DFT results

CsCaSb(001) surface (space group #129) by HSE06, as a correction to r2SCAN+rVV10 => ionization potential from the HSE06 hybrid functional 2.65 eV, depth of the HSE06 conduction band edge below the vacuum level at the most stable surface 0.24 eV
CsCuSnS3 (space group #115) by r2SCAN+rVV10 => net magnetization 0.00 μB per atom
Mg4Zn2As2Te3 (space group R-3m), (01-18) surface by r2SCAN+rVV10 => surface formation energy 0.66 J m⁻²
Sr2CaO3 (space group Fddd) by HSE06 => calculated energy gap 4.89 eV
Pt9Au6B2 (space group #157) by r²SCAN => net magnetization 0.00 μB per atom
WMoC (space group #14) by r²SCAN => shear modulus G 167 GPa, Young's modulus 428 GPa
AgSn3Te4 (space group #221) by r²SCAN => density 6.72 g/cm^3, decomposition energy (negative if stable) 40 meV/atom, E_coh per atom 2.91 eV per atom, density of states at the Fermi level 0.43 per eV per atom
Ru7IrB16 (space group #25) by r²SCAN => decomposition energy (negative if stable) 9 meV/atom, E_coh per atom 6.55 eV per atom
calcia (CaO) by r²SCAN => cell volume per atom 13.8 Å^3/atom [experimental value: volume = 13.92 Å³/atom (298 K, diffraction)]
LiCu2PSe4 (space group #82) by PBEsol => heat of formation -0.32 eV per atom
Sc2AsP (space group #166) by PBEsol => shear modulus G 61 GPa, Young's modulus 152 GPa
stannic selenide (SnSe2) (space group #62) by r²SCAN => heat of formation -0.40 eV per atom [experimental value: SnSe2 (P-3m1): formation enthalpy = -124.7 kJ/mol (298 K)]
Mg3Ga10As12 (space group #156) by r²SCAN => net magnetization 0.00 μB per atom
HgGa2O4 (space group #12) by r²SCAN => net magnetization 0.00 μB per atom
Nb2Ge (space group #140) by r²SCAN => bulk modulus B 189 GPa
Ca3TeO6 (space group P21/c), (10-2) surface by r²SCAN => surface formation energy 1.25 J m⁻²